Sb2 Se1 Te2 (space group R3m, No. 160), 2D slab, layer count 1 / HSE06@PBE / calculated energy band gap 1.18 eV; vs lab value: bulk Sb2 Se1 Te2 (R-3m): band gap = 0.34 eV (296 K, optical transmission)
Al1 As1 / PBE+D3(BJ) / calculated energy band gap 1.63 eV; vs lab value: band gap = 2.16 eV